Within HSE06 hybrid DFT, Ge2SiN4 in Pm, monoclinic ([010] axis strained by +2%, remaining dimensions unchanged) is found to have a theoretical min. direct gap of 4.583 eV.

Within r2SCAN meta-GGA, PF5 in P6_3/mmc, hexagonal (lattice parameters set to AsF5 values) is found to have a theoretical min. direct gap of 8.507 eV.

Within HSE06@PBE, Tl2ZnZrS4 in C2/m (+3% biaxial strain in the (001) plane) is found to have a theoretical min. direct gap of 1.846 eV.

BaCaTi2O6 in P4/mmm was studied in GW (G0W0@PBE), where its theoretical min. direct gap equals 3.461 eV.

Within PBE0, Cd4Se3Te in Pmm2, orthorhombic is found to have a theoretical min. direct gap of 1.778 eV.

Measurements on BN (hexagonal layered, P63/mmc) find a smallest direct gap of 6.36 eV (film, 300 K, photocurrent excitation spectroscopy). h-BN in P6_3/mmc, hexagonal ([0001] axis strained by +3%, remaining dimensions unchanged) was studied in GW (G0W0@PBE), where its theoretical min. direct gap equals 5.356 eV.

ZrMoS4 in P-6m2, hexagonal was studied in GFN1-xTB (tight binding) (remark: doubtful: it relaxed to a cell whose proportions differ from the given one's by over 8%), where its theoretical min. direct gap equals 0.807 eV.

Within HSE06 hybrid DFT, K5CuSe3 in P-62m, hexagonal is found to have a theoretical min. direct gap of 1.690 eV.

In the lab, NaI (Fm-3m) shows a band gap of 5.9 eV (rock salt, mostly low-temperature values). NaI in Fm-3m was studied in GW (G0W0@PBE), where its theoretical min. direct gap equals 5.602 eV.

Experimentally, CdIn2Se4 (P-42m) has a smallest direct gap of 1.65 eV (α, thermoreflectance). pseudocubic CdIn2Se4 was studied in HSE06@PBE, where its theoretical min. direct gap equals 1.701 eV.

Within HSE06@PBE, TlSbTe2 in R-3m, rhombohedral is found to have a theoretical min. direct gap of 0.404 eV.

Within B3LYP, Tl5RbCl5Br in Pmmm, orthorhombic (-2.4% equibiaxial strain in (001)) is found to have a theoretical min. direct gap of 3.793 eV.

Within DFT (PBE), GaScO3 in R3c, rhombohedral is found to have a theoretical min. direct gap of 4.011 eV.

Within DFT (PBE), InGaAlP3 in P3m1 (+4.5% shear strain between [0001] and [11-20]) is found to have a theoretical min. direct gap of 0.945 eV.

Within HSE06@PBE, MgAg2GeTe4 in I-4 (-2.4% biaxial strain in the (001) plane) (remark: doubtful: the step to a band edge, which was taken from another method's bands, may not hold here) is found to have a theoretical min. direct gap of 0.969 eV.

HfSiO4 in F-43m, cubic was studied in GW (G0W0@LDA), where its theoretical min. direct gap equals 7.310 eV.